| formula | space group | system | method | volume [Å3/atom] | lab value |
|---|---|---|---|---|---|
| La3TaS7 | Cmcm | +2% biaxial strain in the (001) plane | PET-OMAD-S+D3(BJ) (machine-learned potential) | 22.8 | - |
| Cu2GaAlO4 | P-3m1 | (0001) plane strained biaxially by +0.8% | PBEsol | 10.5 | - |
| PbSe | I4/mmm | - | vdW-DF2 | 36.1 | PbSe (Fm-3m): volume = 28.67 Å³/atom (298 K, diffraction) |
| BaIn2 | P6/mmm | - | SevenNet-l3i5 (machine-learned potential) | 34.7 | - |
| Bi2TeO6 | Aea2 | - | PBEsol | 13.5 | - |
| C6H9AlF3NO | P2_1/c | - | vdW-DF-C09 | 9.2 | - |
| post-perovskite MgGeO3 | Cmcm | -0.5% biaxial strain in the (001) plane | rigid-ion Morse (force field) | 9.3 | unstrained MgGeO3 (C2/c): volume = 10.88 Å³/atom (293 K, diffraction) |
| Rh2Pt2Cu3 | C2/m | - | PET-OMat-S (machine-learned potential) | 13.7 | - |
| Ti4NbW3Cu4 | P-1 | pressure: 10 GPa | r²SCAN | 14.1 | - |
| Sr2TeSe2 | I4/mmm | - | LAK | 32.3 | - |
| r-BN | R3m | at 3 GPa | rVV10 | 8.5 | BN (F-43m) at ambient pressure: volume = 5.91 Å³/atom (diffraction) |
| ScTaCoSi2 | C2/m | pressure: 8 GPa | r²SCAN | 14.1 | - |